DFT results

We ran r2SCAN with spin–orbit coupling on Ti4MnGa3 (Pmm2) and found that its spin-only magnetisation is 0.16 T.

We ran r2SCAN with spin–orbit coupling on MnFe3Al4 (P4/mmm) and found that its spin-only magnetisation is 0.06 T.

We ran r2SCAN with spin–orbit coupling on ScNbFe4 (F-43m) and found that its spin-only magnetisation is 0.99 T. When Sc0.5Nb0.5Fe2 (alloy, P63/mmc) is measured, the saturation moment per atom is 0.1433 μB (4 K, magnetometry).

When Rb2VO(P2O7) (P2_12_12_1) is calculated with r2SCAN with spin–orbit coupling, the spin-only magnetisation is 0.06 T.

We ran r2SCAN with spin–orbit coupling on Nb6CrGa (Pm-3) and found that its spin-only magnetisation is 0.07 T.

When TlGdMo2O8 (P-3m1) is calculated with r2SCAN with spin–orbit coupling, the spin-only magnetisation is 0.34 T.

When V5Fe4Co (P4/mmm) is calculated with r2SCAN with spin–orbit coupling, the spin-only magnetisation is 0.07 T.

When Fe7Ir (Im-3m) is calculated with r2SCAN with spin–orbit coupling, the spin-only magnetisation is 2.36 T.